Computed values

Task: estimate the DFT (PBEsol) result for n = 3 Ruddlesden–Popper Ti3Sr4O10 ((001) in-plane biaxial strain of -1%) (remark: without LO-TO splitting).
Answer: highest phonon wavenumber at q = 0 (without LO–TO splitting) 718 cm⁻¹

Task: estimate the DFT (PBEsol) result for monoclinic Ti4PAsBi2 [No. 10].
Answer: bulk modulus B_0 103 GPa

Task: estimate the DFT (r2SCAN) result for rhombohedral AuRb3C4N4 [No. 161].
Answer: volume per atom 22.2 Å³/atom

Task: estimate the DFT-LDA result for antiperovskite Mg3NSb.
Answer: computed bandgap energy 0.83 eV
In experiments on Mg3NSb (Pm-3m), the smallest direct gap is 1.3 eV (film, 295 K, optical absorption onset).

Q: What does SevenNet-l3i5 (machine-learned potential) give for Sr2CdO3 [Imm2]?
A: The E_f is -2.16 eV per atom.

Task: estimate the vdW-DF-cx result for monoclinic ZnSr2Ge3 [No. 8].
Answer: DOS within ~0.2 eV of E_F 0.197 states/eV per atom

Task: estimate the MACE-MPA-0 (machine-learned potential) result for rhombohedral CoInF6 [No. 148].
Answer: bulk modulus B_0 20 GPa

Task: estimate the DFT (PBEsol) result for monoclinic BaAuNaTeSe [No. 3] (remark: without LO-TO splitting).
Answer: highest phonon wavenumber at q = 0 (without LO–TO splitting) 225 cm⁻¹

Q: What does DFT (PBEsol) give for ScGaAl2N4 [Cmmm] (remark: without LO-TO splitting)?
A: The highest phonon wavenumber at q = 0 (without LO–TO splitting) is 734 cm⁻¹.

Q: What does PET-OMat-S (machine-learned potential) give for tetragonal RuAsO4 [No. 109]?
A: The lowest optical phonon frequency at Γ (imaginary shown as negative) is 121.6 cm⁻¹.

Q: What does hybrid DFT (HSE06) give for orthorhombic SnInTlMgS4 [No. 23]?
A: The calculated density is 4.774 g/cm^3, the average nearest-neighbour interatomic distance is 2.632 angstrom, the lattice constant a is 6.535 angstrom, the b lattice parameter is 7.921 angstrom, the lattice constant c is 7.936 angstrom and the average distance from Tl to its 10 nearest neighbors is 3.365 angstrom.

Task: estimate the DFT (r2SCAN) result for trigonal Sc3As2S [No. 164].
Answer: lattice constant a 3.815 angstrom, lattice constant c 9.331 angstrom, calculated density 4.473 g/cm^3 and average nearest-neighbour interatomic distance 2.689 angstrom

Q: What does MACE-MPA-0 (machine-learned potential) give for EuIrCuZn [R3m]?
A: The lowest optical phonon frequency at Γ (imaginary shown as negative) is 64.49 cm⁻¹.

Task: estimate the HISS result for cubic AlCoRhZr [No. 216] (remark: not the ground state).
Answer: volume per atom 15.1 Å³/atom

Task: estimate the DFT-LDA result for trigonal ZrTi2S4Se2 [No. 156] ((0001) in-plane biaxial strain of +0.5%).
Answer: volume per atom 19.5 Å³/atom

Q: What does r²SCAN+rVV10 give for laitakarite (Bi4Se2S) (external pressure of 3 GPa)?
A: The volume per atom is 28.0 Å³/atom.